First-principles data

Q: What does r2SCAN give for C54 TiSi2?
A: The shear modulus is 122 GPa, the Young's modulus is 287 GPa, the Poisson ratio is 0.18, the density is 4.12 g/cm³, the hydrostatic bulk modulus is 147 GPa and the universal anisotropy index is 0.43.
Experimentally, it has a shear modulus of 116.9 GPa (single crystal, Hill average of Nakamura's measured elastic constants), a Young's modulus of 255.6 GPa (orthorhombic), a Poisson's ratio of 0.188 (single crystal, Hill average of Nakamura's measured elastic constants), a density of 4.043 g/cm³ and a bulk modulus of 148.9 GPa (single crystal, Hill average of Nakamura's measured elastic constants).

Task: estimate the r2SCAN result for CaRhIrGa2 (I-4m2).
Answer: nearest neighbours (Ir–Ga) 2.45 Å, nearest neighbours (Rh–Ga) 2.45 Å and nearest neighbours (Ca–Rh) 3.27 Å

Q: What does r2SCAN+rVV10 give for SnBa4At4 (C2/m, No. 12)?
A: The mean Bader charge (Ba) is 1.32 e, the mean Bader charge (Sn) is -2.15 e and the mean Bader charge (At) is -0.79 e.

Q: What does r2SCAN give for Al9HfSc2 (P4/mmm, No. 123)?
A: The resistivity times mean free path along worst axis is 17.0 ×10⁻¹⁶ Ω m².

Task: estimate the r2SCAN result for Ni4ErB (P6/mmm, No. 191).
Answer: volume 11.9 Å³ per atom

Task: estimate the r2SCAN+rVV10 result for K2Cu2Cl5 (Ima2).
Answer: energy of formation -1.45 eV per atom

Task: estimate the r2SCAN result for Ni3SiP (Pmc21).
Answer: unscreened plasma energy of free electrons 4.20 eV, least unscreened plasma energy over polarisations 2.92 eV, lowest plasmon 20.36 eV, plasmonic quality −ε1/ε2 at 633 nm 0.03, sunlight absorbed by an opaque piece 41 % and daylight through a 10 nm film 23 %

Task: estimate the r2SCAN result for GaPd2SrSb (P4/nmm, No. 129).
Answer: width of hyperbolic range 0.00 eV and mean interband ε2 from 800 to 2500 nm 32

Task: estimate the r2SCAN+rVV10 result for Y6Si2SbTe3 (C2/m, No. 12).
Answer: absorption of a small sphere in water (400 to 700 nm) 14 μm²/μm³ and absorption of a small sphere in water (700 to 1350 nm) 4.1 μm²/μm³

Task: estimate the r2SCAN result for K3LiRhO4 (C2/c).
Answer: nearest neighbours (Li–O) 1.90 Å, nearest neighbours (Rh–O) 1.90 Å and nearest neighbours (K–O) 2.66 Å

Task: estimate the r2SCAN result for GaInCa (C2/m, No. 12).
Answer: absorption of a small sphere in water (400 to 700 nm) 11 μm²/μm³ and absorption of a small sphere in water (700 to 1350 nm) 4.5 μm²/μm³

Q: What does r2SCAN give for SnAl4Au3La2 (P-4m2, No. 115)?
A: The states at Fermi level with spin-orbit coupling is 0.36 per eV per atom.

Q: What does r2SCAN give for Pd8AlSe2 (C2/m)?
A: The mean interband ε2 from 800 to 2500 nm is 39.

Task: estimate the r2SCAN result for Rh5Cr2V (I4/mmm, No. 139) (remark: metallic, and in good metals electrons carry most of the heat).
Answer: bulk over shear modulus 1.78, longitudinal sound speed 6.07 km/s, transverse sound speed 3.44 km/s, mean sound speed 3.83 km/s, Debye temperature 478 K and minimum lattice thermal conductivity 1.3 W/(m K)

Task: estimate the r2SCAN result for TiNiSi-type SnPtLa.
Answer: bulk modulus 99 GPa

Q: What does HSE06 give for OsRb3Cs2O6 (C2/m, No. 12)?
A: The sizes of the largest moments within atomic spheres (Os) is 0.43 μB.